Simulation summary

BaAuZn₂Ga intermetallic in No. 107 was studied in r2SCAN+rVV10 (remark: doubtful: it includes the strain energy of another functional's geometry), where its formation energy equals -0.46 eV per atom.
InZrCu₄ intermetallic in No. 216 was studied in AM05 (remark: doubtful: it includes the strain energy of another functional's geometry), where its formation energy equals -0.16 eV per atom.
PdAg₂Sn₄ intermetallic in No. 12 was studied in OFR2, where its formation energy equals -0.12 eV per atom.
Within PBEsol, Sr2TiMoO6 in Fm-3m is found to have a formation energy of -2.88 eV per atom.
Within PET-OMat-S (machine-learned potential), Co₅Al intermetallic in No. 189 is found to have a formation energy of -0.13 eV per atom.
strontium nickel antimonide (Sr₄Ni₃Sb) in No. 25 was studied in MACE-MPA-0 (machine-learned potential), where its formation energy equals -0.25 eV per atom.
Within PBEsol, potassium sodium vanadium oxide (KNa₂VO₄) in No. 121 is found to have a formation energy of -2.16 eV per atom.
ordered In₁.₅Al₀.₅NP in No. 8 was studied in r2SCAN, where its formation energy equals -0.25 eV per atom.
lanthanum selenide (La₄Se₃) in No. 166 was studied in rev-vdW-DF2, where its formation energy equals -1.66 eV per atom.
Within PBEsol, NbSi4C5 in R3m is found to have a formation energy of -0.07 eV per atom.
Ti6Al2O in Fm-3m was studied in SevenNet-0 (machine-learned potential), where its formation energy equals -0.83 eV per atom.
YZnAl intermetallic in No. 194 was studied in PET-OMat-S (machine-learned potential), where its formation energy equals -0.48 eV per atom.
CoNi₂Sn₄ intermetallic in No. 166 was studied in r2SCAN, where its formation energy equals -0.07 eV per atom.
Experiment gives CsTaCl6 (phase not stated) a formation enthalpy of -1410 kJ/mol (single crystal, 298 K). cesium tantalum chloride (CsTaCl₆) in No. 148 was studied in MS-PBEl, where its formation energy equals -1.56 eV per atom.
GeAt2 in P63mc was studied in GAM (remark: doubtful: it includes the strain energy of another functional's geometry), where its formation energy equals -0.43 eV per atom.
Within vdW-DF2, chromium tantalum zirconium carbide (Cr₂TaZrC₄) in No. 10 (remark: not the ground state; doubtful: it includes the strain energy of another functional's geometry) is found to have a formation energy of -0.25 eV per atom.
zinc cadmium niobium nitride (ZnCdNbN₃) in No. 8 was studied in SevenNet-0+D3(BJ) (machine-learned potential), where its formation energy equals -0.33 eV per atom.
ordered AlSe₀.₅S₀.₅ in No. 164 was studied in rev-vdW-DF2, where its formation energy equals -0.87 eV per atom.
Within PBEsol, In3GaP3Bi in Cm is found to have a formation energy of -0.09 eV per atom.
Lu2SSe2 in C2/m (C2/m order) was studied in SevenNet-l3i5 (machine-learned potential), where its formation energy equals -1.91 eV per atom.
Within PBEsol, In4NP2Sb in P3m1 (P3m1 order with 10% unlike pairs) is found to have a formation energy of 0.05 eV per atom.
ReNi₂Pd₂Cu₃ intermetallic in No. 99 was studied in PET-OMat-S (machine-learned potential), where its formation energy equals 0.08 eV per atom.
Within PET-OMat-S (machine-learned potential), magnesium titanium boride (MgTi₂B₆) in No. 191 is found to have a formation energy of -0.70 eV per atom.
Within AM05, magnesium zinc mercury telluride (Mg₂ZnHg₄Te₇) in No. 160 (remark: doubtful: it includes the strain energy of another functional's geometry) is found to have a formation energy of -0.37 eV per atom.
Within PET-OMat-S (machine-learned potential), iron telluride (Fe₂Te) in No. 12 is found to have a formation energy of 0.07 eV per atom.
copper vanadium selenide (Cu₃VSe₄) in No. 44 was studied in BEEF-vdW (remark: doubtful: it includes the strain energy of another functional's geometry), where its formation energy equals -0.31 eV per atom.
Co3Au7 in C2/m was studied in MACE-MPA-0 (machine-learned potential), where its formation energy equals 0.22 eV per atom.
Experiment gives VPt3 (I4/mmm) a formation enthalpy of -110 kJ/mol, or -0.284 eV/atom (direct synthesis calorimetry at 1473 K). TiAl3-type VPt₃ (ferromagnetic order) was studied in WC (remark: doubtful: it includes the strain energy of another functional's geometry), where its formation energy equals -0.46 eV per atom.
TiAl₂ intermetallic in No. 65 was studied in RPA@r2SCAN (remark: doubtful: it includes the strain energy of another functional's geometry), where its formation energy equals -0.43 eV per atom.
Within PBEsol, ordered Ga₀.₆Al₀.₄P₀.₈As₀.₂ in No. 160 is found to have a formation energy of -0.45 eV per atom.
Within r2SCAN, ordered Nb₀.₇₅Ta₀.₂₅O₂ in No. 47 is found to have a formation energy of -2.81 eV per atom.
PtGeO₂ in No. 129 was studied in vdW-DF-cx (remark: doubtful: it includes the strain energy of another functional's geometry), where its formation energy equals -0.40 eV per atom.